| Formula | Symmetry | System | Method | Remark | Result | expt. |
|---|---|---|---|---|---|---|
| AuAg2Te2 | C2/m, no. 12 | - | PET-OMat-S (machine-learned potential) | - | formation energy -0.03 eV/atom | - |
| AgZn4As3 | R-3m, no. 166 | - | DFT (PBEsol) | - | volume 18.7 Å³/atom | - |
| C16F8I2 | P2_1/c, no. 14 | P = 6 GPa | HSE06+D3(BJ) | doubtful | hole mass (harmonic mean over directions) 1.661 m_e | - |
| Pd5Zn | C2/m | - | DFT (PBEsol) | - | volume 14.3 Å³/atom | - |
| ScCl3 | P63/m | - | SevenNet-l3i5 (machine-learned potential) | doubtful: it relaxed to a cell whose proportions differ from the given one's by over 8% | volume 35.5 Å³/atom | ScCl3 (R-3): volume = 26.11 Å³/atom (293 K, diffraction) |
| MgCd3STe3 | P3m1, no. 156 | - | DFT (PBEsol) | - | electron effective mass 0.10 m_e | - |
| AuAgIn2 | P3m1 | at 4 GPa | r2SCAN meta-GGA | doubtful | mean Fermi velocity 10.13 10⁵ m/s | - |
| Sr2IrCoSi2 | P-4m2, no. 115 | - | PBEsol+DMFT | - | largest lasting moment of a d shell in the paramagnet 0.091 μB; largest instantaneous moment of a d shell 1.349 μB; mass enhancement of the quasiparticles 1.075 | - |
| SnGe2Si2 | Imm2, no. 44 | - | DFT (PBEsol) | - | density of states within about 0.2 eV of the Fermi level 0.034 states/eV per atom | - |
| HgMg4S5 | I-4, no. 82 | +4.5% strain applied along the [110] axis | HSE06 hybrid DFT | - | electron effective mass 0.28 m_e | - |
| Sr3AsClBr2 | P4/mmm | -0.5% biaxial strain in the (001) plane | LAK | - | electron effective mass 0.42 m_e | - |
| ThBi | R-3m | -2% uniaxial strain along [0001] | DFT-LDA | - | density of states within about 0.2 eV of the Fermi level 1.172 states/eV per atom; mean Fermi velocity 4.921 10⁵ m/s | - |
| CeCoSi | P4/nmm | +0.75% uniaxial strain along [001] | DFT (PBEsol) | doubtful | density of states within about 0.2 eV of the Fermi level 1.623 states/eV per atom | - |
| NaSrHfNbO6 | F-43m, no. 216 | biaxial ε∥ = +1%, (001) plane | SevenNet-0+D3(BJ) (machine-learned potential) | - | energy relative to the unstrained cell 3.289 meV/atom; mean in-plane stress, positive in tension 3.873 GPa | - |
| Cs2UO4 | Cmmm | - | DFT (PBEsol) | - | volume 26.2 Å³/atom | - |
| CdCoO2 | P4/mmm, no. 123 | - | DFT (PBEsol) | - | theoretical band gap 0.00 eV | - |
| CoPd4Ni2Au | P4mm | - | MACE-MPA-0 (machine-learned potential) | - | formation energy 0.02 eV/atom | - |
| Hf3Te2 | I4/mmm | +2.25% uniaxial strain along [100] | optB88-vdW | - | density of states within about 0.2 eV of the Fermi level 0.463 states/eV per atom | - |
| CdMn3Se2Te2 | R3m | - | HSE06 hybrid DFT | not the ground state | largest spin moment on one atom 4.672 μB | - |
| CSe2 | P4_2/mnm, no. 136 | P = 4 GPa | DD-RSH-CAM | - | theoretical smallest direct gap 2.615 eV | - |
| chalcopyrite CuAlS2 | - | biaxial ε∥ = -0.5%, (001) plane | HSE06 hybrid DFT | - | lattice constant a 5.304 Å; lattice constant c 10.53 Å; density 3.468 g/cm³; mean distance to the nearest neighbour 2.274 Å; shortest distance from Cu to its first shell of neighbours 2.326 Å; longest distance from Cu to its first shell of neighbours 2.326 Å | unstrained CuAlS2 (chalcopyrite, I-42d): a = 5.323, c = 10.44 Å (298 K), density = 3.47 g/cm³ |
| Ir3NiSi2 | I-42d, no. 122 | - | r2SCAN meta-GGA | - | formation energy -0.55 eV/atom | - |
| Co3Ga | Cmcm, no. 63 | - | DFT-LDA | - | density of states within about 0.2 eV of the Fermi level 1.098 states/eV per atom; spin polarisation near the Fermi level -64.63 %; largest spin moment on one atom 1.598 μB | - |
| K3GaF6 | I4/m, no. 87 | - | r2SCAN meta-GGA | - | formation energy -3.06 eV/atom | - |
| Mg3Ni2PdGa3 | P-6 | -1% uniaxial strain along [11-20] | PET-OMat-S (machine-learned potential) | - | volume 15.6 Å³/atom | - |
| Ti2GaN | P6_3/mmc, no. 194 | +0.8% strain applied along the [1-100] axis | PET-MAD-S 1.6 (machine-learned potential) | - | energy relative to the unstrained cell 0.585 meV/atom; uniaxial stress, positive in tension 1.835 GPa | - |
| In2SnBr2I4 | C2/m | - | HSE06 hybrid DFT | - | density 4.539 g/cm³; mean distance to the nearest neighbour 2.851 Å; lattice constant a 13.24 Å; lattice constant b 8.185 Å; lattice constant c 8.853 Å; β of the conventional cell 129.2 ° | - |
| Pb4AtI7 | Cm | - | rVV10 | - | formation energy -0.96 eV/atom | - |
| CrTa2CN2 | I4/mmm, no. 139 | - | DFT (PBEsol) | - | volume 10.2 Å³/atom | - |
| SrIn2SnO6 | R-3, no. 148 | - | HSE06 hybrid DFT | - | volume 15.6 Å³/atom | - |
| rock salt NbC | Fm-3m, no. 225 | - | HISS | - | volume 10.9 Å³/atom | volume = 11.16 Å³/atom (diffraction) |
| K2Li2HfSe4 | C2/m, no. 12 | - | HISS | - | theoretical band gap 2.27 eV | - |